First-principles data

Crystal, Space group, Theory, Remark, Result, lab value
9R-barium ruthenate, -, revTPSS, -, lattice parameter a 5.735 angstrom; unit cell dimension c 21.650 angstrom, "a = 5.75, c = 21.6 Å (9R, ceramic)"
V₂CAs MAX phase, -, PBE0, -, lattice parameter a 3.081 angstrom; unit cell dimension c 11.140 angstrom, "a = 3.11, c = 11.3 Å (MAX phase)"
NaFeO2, Pna21, PBE, -, lattice parameter a 5.729 angstrom; cell parameter along the b axis 7.072 angstrom; unit cell dimension c 5.459 angstrom, "a = 5.672, b = 7.136, c = 5.377 Å (diffraction, on the paper's own axes)"
orthorhombic lithium thioindate, -, vdW-DF-cx, -, lattice parameter a 6.916 angstrom; cell parameter along the b axis 8.070 angstrom; unit cell dimension c 6.516 angstrom, "a = 6.874, b = 8.033, c = 6.462 Å (orthorhombic wurtzite-type (beta-NaFeO2 type), Pna21 setting, X-ray diffraction, on the paper's own axes)"
tetragonal lutetium nickel borocarbide (LuNi₂B₂C), "I4/mmm, tetragonal", LAK, -, lattice parameter a 3.476 angstrom; unit cell dimension c 10.656 angstrom, "a = 3.464, c = 10.631 Å (diffraction)"
tetragonal diplatinum silicide, -, PBE, -, lattice parameter a 3.973 angstrom; unit cell dimension c 6.006 angstrom, "a = 3.933, c = 5.91 Å (α, ZrH2 type, at 34 at.% Si)"
alpha-MnS, Fm-3m, OFR2, -, lattice parameter a 5.086 angstrom, "a = 5.202 Å (rock salt, 130 K)"
hauerite (MnS2), Pa-3, r2SCAN, -, lattice parameter a 6.062 angstrom, "a = 6.101 Å (pyrite, 301 K, X-ray diffraction)"
tetragonal dimanganese antimonide, -, HSE06+D3, D3 may have made this false, lattice parameter a 4.314 angstrom; unit cell dimension c 6.620 angstrom, "a = 4.09, c = 6.57 Å (C38 type)"
orthorhombic Ba2 In2 Se5, "Pbca, orthorhombic", PBE, -, lattice parameter a 12.491 angstrom; cell parameter along the b axis 13.864 angstrom, "a = 12.225, b = 13.657, c = 13.182 Å (diffraction, on the paper's own axes)"
monoclinic indium(III) bromide (InBr₃), "C2/m, monoclinic", r2SCAN, -, lattice parameter a 6.815 angstrom; cell parameter along the b axis 11.793 angstrom; unit cell dimension c 6.941 angstrom, "a = 6.646, b = 11.641, c = 6.633 Å (diffraction, on the paper's own axes)"
rhombohedral dicalcium nitride (Ca₂N), "R-3m, rhombohedral", vdW-DF2, -, lattice parameter a 3.640 angstrom; unit cell dimension c 19.162 angstrom, a = 3.638 Å (anti-CdCl2 type)
alpha-magnesium hydride, -, B3LYP, -, lattice parameter a 4.514 angstrom; unit cell dimension c 2.988 angstrom, "a = 4.501, c = 3.01 Å (α, rutile)"
B2 ruthenium aluminide, "Pm-3m, cubic", BLYP, -, lattice parameter a 3.037 angstrom, a = 2.992 Å (diffraction)
Mg2Pb, Fm-3m, OFR2, -, lattice parameter a 6.775 angstrom, a = 6.84 Å (fluorite type)
monoclinic molybdenum pentafluoride (MoF₅), "C2/m, monoclinic", rVV10, -, lattice parameter a 9.493 angstrom; cell parameter along the b axis 14.267 angstrom; unit cell dimension c 5.028 angstrom; interaxial angle β 98.13 degrees, "a = 9.472, b = 14.12, c = 5.086 Å (single crystal, 100 K, single-crystal XRD, on the paper's own axes)"
A15 Cr₃Ga, -, revPBE+D3, -, lattice parameter a 4.529 angstrom, a = 4.645 Å (Cr3Si type)
PtTe, R-3m, LDA, -, lattice parameter a 3.935 angstrom; unit cell dimension c 19.691 angstrom, "a = 3.961, c = 19.815 Å (ZrCl-type rhombohedral, 200 K, hexagonal setting, single crystal x-ray diffraction)"
orthorhombic La3 Lu1 Se6, "Pnnm, orthorhombic", RPBE, -, lattice parameter a 14.949 angstrom; cell parameter along the b axis 17.992 angstrom; unit cell dimension c 4.234 angstrom, "a = 14.62, b = 17.574, c = 4.154 Å (single crystal, 193 K, single-crystal X-ray diffraction, on the paper's own axes)"
cubic zirconium tungstate (ZrW₂O₈), "P2₁3, cubic", MS2, -, lattice parameter a 9.214 angstrom, "a = 9.18 Å (cubic, 2 K, high-resolution powder diffraction)"
hexagonal B1 Fe2 O12 P3, "P6₃/m, hexagonal", r2SCAN, -, lattice parameter a 8.026 angstrom; unit cell dimension c 7.427 angstrom, "a = 8.035, c = 7.416 Å (293 K, diffraction)"
Heusler Ru2TiSn, Fm-3m, rev-vdW-DF2, -, lattice parameter a 6.259 angstrom, -
Magnéli phase V5O9, P-1, LAK, -, lattice parameter a 5.536 angstrom; cell parameter along the b axis 7.010 angstrom; unit cell dimension c 8.454 angstrom; unit-cell parameter α 70.31 degrees; interaxial angle β 74.85 degrees; γ 71.50 degrees, "a = 5.467, b = 7.007 Å (X-ray diffraction, on the paper's own axes)"
wurtz-stannite copper zinc silicon sulfide, -, PBE0, -, lattice parameter a 7.352 angstrom; cell parameter along the b axis 6.475 angstrom; unit cell dimension c 6.148 angstrom, "a = 7.437, b = 6.4, c = 6.139 Å (296 K, diffraction, on the paper's own axes)"
monoclinic Mo1 O7 Te1 Zn2, "P2₁, monoclinic", HSE06, -, lattice parameter a 5.168 angstrom; cell parameter along the b axis 8.629 angstrom; unit cell dimension c 7.329 angstrom; interaxial angle β 100.62 degrees, -
cubic Ge1 Li2 Zn1, "F-43m, cubic", HSEsol, -, lattice parameter a 6.061 angstrom, "a = 6.114 Å (cubic, single crystal, 173 K, single-crystal X-ray diffraction)"
TiRh3, Pm-3m, HSE06+D3, -, lattice parameter a 3.752 angstrom, "a = 3.823 Å (73 to 80 at% Rh, annealed 1500 C)"
CaCu5-type lanthanum pentanickel, -, BEEF-vdW, -, lattice parameter a 5.040 angstrom; unit cell dimension c 4.020 angstrom, "a = 5.016 Å (295 K, neutron powder diffraction)"
skutterudite CeFe₄P₁₂, -, PBE, -, lattice parameter a 7.787 angstrom, "a = 7.792 Å (filled skutterudite, cubic, single crystal, 297 K, X-ray azimuthal scan of 002 reflection)"
rock-salt magnesium sulfide, -, r2SCAN, -, lattice parameter a 5.196 angstrom, "a = 5.19 Å (NaCl, 298 K)"
TbFeO3, Pnma, PBE, -, lattice parameter a 5.672 angstrom; cell parameter along the b axis 7.653 angstrom; unit cell dimension c 5.306 angstrom, "a = 5.598, b = 7.642, c = 5.329 Å (powder XRD, on the paper's own axes)"
spinel zinc ferrite, -, PBE, -, lattice parameter a 8.495 angstrom, "a = 8.42 Å (H1_1 (spinel type), diffraction)"